We ran DFT-PBEsol on FePdPt2 (I4/mmm) and found that its N(E) within ~0.2 eV of E_F is 0.935 states/eV per atom, its mean magnitude of the group velocity on the Fermi surface is 3.228 10⁵ m/s, its spin polarisation near the Fermi level is -7.22 % and its maximum site-projected spin moment is 3.118 μ_B.

When LaPd5 (P6/mmm) (at the lattice parameters of LaCo5) is calculated with DFT (r2SCAN), the N(E) within ~0.2 eV of E_F is 0.558 states/eV per atom.

When LiBaF3 (Pm-3m) is calculated with DFT (LDA), the volume is 11.9 Å^3/atom.

We ran DFT-PBEsol on Li2SrTaNbO7 (P4/nmm) and found that its mass density is 5.745 g cm⁻³, its mean NN distance is 2.029 Å, its a is 3.947 Å and its length of lattice vector c is 18.08 Å.

We ran PET-OMAD-S (machine-learned potential) on Zn2SSe (Cm) and found that its volume is 20.8 Å^3/atom.

When scandium oxide (Sc2O3) (R-3c) is calculated with DFT-PBEsol, the electron band mass is 1.59 m0.

We ran vdW-DF-cx on TiMo3Te8 (P-6m2) and found that its N(E) within ~0.4 eV of E_F is 0.284 states/eV per atom.

In the lab, Si0.5Ge0.5 (diamond-type random alloy, Fd-3m) shows a highest zone-centre phonon of 490 cm⁻¹ (film, 300 K, Raman scattering). When wurtzite SiGe (P63mc) is calculated with DFT (r2SCAN) (remark: without LO-TO splitting), the maximum zone-center phonon frequency (no LO-TO splitting) is 413 cm⁻¹.

We ran r2SCAN+D3(BJ) on Al6P2As3Sb (Cm) and found that its electron band mass is 0.33 m0.

When ordered CsPbCl1.5I0.5Br (Pmm2) is calculated with DFT-PBEsol, the hole effective mass (harmonic mean over directions) is 0.199 m0.

When NbRh (Pmma) is calculated with DFT (r2SCAN), the longest Nb bond length in the first coordination shell is 3.011 Å.

When beta-silicon nitride (external pressure of 10 GPa) is calculated with rSCAN, the hole effective mass (harmonic mean over directions) is 0.997 m0.

Experiment gives unstrained Pb2FeTaO6 (alloy, R3m) an ordered moment of 3.08 μB (for Fe, 10 K, neutron powder diffraction). We ran DFT (LDA) on lead iron tantalate (Pb2FeTaO6) (P4/mmm) (strained +5.4% in shear between [110] and [001]) (remark: not the ground state) and found that its N(E) within ~0.2 eV of E_F is 0.311 states/eV per atom, its spin polarisation near the Fermi level is -52.67 % and its maximum site-projected spin moment is 2.762 μ_B.

We ran PBE+D3(BJ) on ZrSeTe (P-6m2) (on the lattice of WSeTe) and found that its mean NN distance is 2.758 Å and its mean distance between the zirconium site and the 6 closest atoms is 2.758 Å.

We ran LAK on LaYSc2O6 (P3m1) and found that its volume is 13.4 Å^3/atom.

We ran DFT (r2SCAN) on Pt6Ge2Si (P-62m) (remark: doubtful: it includes the strain energy of another functional's geometry) and found that its formation energy per atom is -0.46 eV per atom.

When Sr2ZrHfO6 (P4mm) is calculated with vdW-DF-C09, the electron band mass is 0.56 m0.

When KBiZrTiO6 (Cm) is calculated with WC (remark: doubtful), the electron band mass is 2.73 m0.

We ran PBEsol+SOC on WVSi2 (Pmm2) (+3.6% biaxial strain in the (010) plane) and found that its N(E) within ~0.2 eV of E_F is 0.631 states/eV per atom and its mean magnitude of the group velocity on the Fermi surface is 3.319 10⁵ m/s.

When unstrained ZnSe (zincblende, F-43m) is measured, the electron mass is 0.17 m_e (300 K, density-of-states). We ran GLLB-SC on sphalerite zinc selenide (under uniaxial strain of +2.4% in the [110] direction, other dimensions fixed) and found that its electron band mass is 0.12 m0.

When Ti2VMoSi8 (C222) is calculated with DFT-PBE, the a is 8.202 Å, the length of lattice vector b is 8.533 Å, the length of lattice vector c is 4.695 Å, the mass density is 4.722 g cm⁻³, the mean NN distance is 2.510 Å and the minimum first-shell distance around V is 2.527 Å.

As measured, Fe (Fm-3m) has a volume of 11.58 Å³/atom (diffraction). When iron (Fe) (Fm-3m) is calculated with DFT-PBE (remark: doubtful), the volume is 10.3 Å^3/atom.

When NaBaZrBiO6 (F-43m) is calculated with DFT-PBE, the computed minimum direct band gap is 1.236 eV.

We ran DFT (r2SCAN) on GePbCSn (Pmm2) and found that its N(E) within ~0.2 eV of E_F is 0.299 states/eV per atom and its mean magnitude of the group velocity on the Fermi surface is 6.867 10⁵ m/s.